* BaMgF$_{2}$ (R$\bar{3}$m): r2SCAN mean atomic volume 23.4 Å^3/atom
* ScPtLi$_{2}$ (P4/mmm), P = 10 GPa: PBEsol mean atomic volume 14.5 Å^3/atom
* W2Mo2Si7Ge (I4mm), at 4.5 GPa: PET-MAD-S 1.6 (machine-learned potential) (remark: without LO-TO splitting) highest optical phonon frequency at Γ 443 cm^-1
* Rb2TiCl2I4 (C2/m): PBEsol B$_{0}$ 12 GPa
* zinc-blende AlN, uniaxial ε_[111] = +1.5%, ε$_{⊥}$ = 0: PET-OMat-S (machine-learned potential) energy relative to the unstrained structure 3.099 meV per atom, uniaxial normal stress (compression negative) 6.201 GPa
* Ge$_{3}$Si$_{7}$ (R3m): MS-B86bl mean atomic volume 21.0 Å^3/atom
* Ti$_{2}$RhPtGe$_{2}$ (P$\bar{6}$m2): PET-OMat-S (machine-learned potential) B$_{0}$ 162 GPa
* RbScSe$_{2}$ (R$\bar{3}$m): TASK electron effective mass m* 0.86 m_e
* Ni4MgSb (C2/m), on the lattice of Ni4ZnSb: PBEsol (remark: without LO-TO splitting) highest optical phonon frequency at Γ 401 cm^-1
* TiCuZnAl (F$\bar{4}$3m): HSE06 frequency of the lowest Γ-point optical mode (negative values denote imaginary frequencies) 141.8 cm^-1
* La2Sn2S3OCl2 (Pm): MACE-MPA-0 (machine-learned potential) frequency of the lowest Γ-point optical mode (negative values denote imaginary frequencies) 34.37 cm^-1
* MgCd$_{2}$Hg$_{2}$Te$_{5}$ (I$\bar{4}$m2): AM05 mean atomic volume 34.7 Å^3/atom
* Sr$_{3}$FeCu$_{2}$O$_{6}$ (C2/m), using the Ca$_{3}$FeCu$_{2}$O$_{6}$ cell parameters: LDA+SOC electronic DOS in a window of about ±0.4 eV centered on the Fermi energy 0.274 states/eV per atom, largest single-site spin moment (m$_{max}$) 2.492 Bohr magnetons, largest absolute orbital contribution to an atom's magnetic moment 0.069 Bohr magnetons
* VNiSi (P6$_{3}$/mmc): PBEsol ΔH$_{f}$ -0.56 eV per atom
* MoN (P63/mmc), +0.75% uniaxial strain along [0001]: LDA mean atomic volume 9.7 Å^3/atom; vs experiment: unstrained MoN (P63mc): volume = 10.01 Å³/atom (diffraction)
* Rb$_{4}$HgP$_{2}$ (R$\bar{3}$m): HSE06 calculated minimum direct energy gap 1.484 eV
* Sc$_{2}$TiGaC (P4/mmm): PBEsol (remark: without LO-TO splitting) highest optical phonon frequency at Γ 621 cm^-1
* Ta$_{2}$Co$_{3}$Ni (R$\bar{3}$m): EAM (force field) θ$_{D}$ from elastic constants 334.9 K
* ZrV$_{2}$Mo$_{3}$ (Cmmm): PET-MAD-S 1.6 (machine-learned potential) (remark: without LO-TO splitting) highest optical phonon frequency at Γ 259 cm^-1
* SrNi$_{2}$As$_{2}$ (P$\bar{3}$m1): PBEsol+DMFT maximum dynamically screened moment of a d shell in the paramagnetic state 0.073 Bohr magnetons, highest instantaneous on-site magnetic moment of the d electrons 1.025 Bohr magnetons, mass enhancement factor 1.264
* Ta$_{8}$Al (I4/mmm), +1% biaxial (001) strain at constant perpendicular cell length: PET-OMAD-S (machine-learned potential) (remark: without LO-TO splitting) highest optical phonon frequency at Γ 299 cm^-1
* TiZnBi (I4/mmm), sheared by +5.4% between the [110] and [001] axes: LDA calculated E$_{gap}$ 0.00 eV
* Hf$_{2}$WCu (P4/mmm): LDA frequency of the lowest Γ-point optical mode (negative values denote imaginary frequencies) 96.01 cm^-1
* Cu$_{3}$InSb (P$\bar{6}$m2): WC ΔH$_{f}$ 0.11 eV per atom
* Sr$_{2}$Sb$_{2}$O$_{7}$ (Imma), -2.4% isotropic strain within the (001) plane: r2SCAN+D4 average electronic part of the relative permittivity 3.636, long-wavelength refractive index n$_{∞}$ averaged over polarisation directions 1.907
* BaCa3Se4 (Pm-3m): r2SCAN calculated E$_{gap}$ 2.37 eV
* HfPd$_{2}$Cu (I4/mmm): r2SCAN ΔH$_{f}$ -0.65 eV per atom
* Au2AgPdIn2 (C2): PBEsol (remark: doubtful: the cells may differ in a second way, such as a distortion that only some of them made, so their differences needn't come from the stated change) B$_{0}$ 124 GPa
* Ti$_{3}$NbMoAl (I4/mmm): PET-MAD-S 1.6 (machine-learned potential) stiffness matrix element C44 23.12 GPa, ν$_{VRH}$ 0.427, longitudinal acoustic velocity (polycrystalline average) 5.051 km s⁻¹, polycrystalline shear wave velocity 1.805 km s⁻¹, θ$_{D}$ from elastic constants 239.5 K
* W$_{3}$Sn (Pm$\bar{3}$n): PET-OMat-S (machine-learned potential) frequency of the lowest Γ-point optical mode (negative values denote imaginary frequencies) 72.94 cm^-1
* Li$_{2}$ReBr$_{6}$ (R$\bar{3}$): r2SCAN+rVV10 (remark: not the ground state) highest Γ-point phonon frequency of the simulation cell 276.6 cm^-1, largest single-site spin moment (m$_{max}$) 2.202 Bohr magnetons
* SrHgC$_{2}$O$_{6}$ (R$\bar{3}$): MACE-MPA-0 (machine-learned potential) stiffness matrix element C44 12.86 GPa, ν$_{VRH}$ 0.426, longitudinal acoustic velocity (polycrystalline average) 4.182 km s⁻¹, polycrystalline shear wave velocity 1.499 km s⁻¹, θ$_{D}$ from elastic constants 211.1 K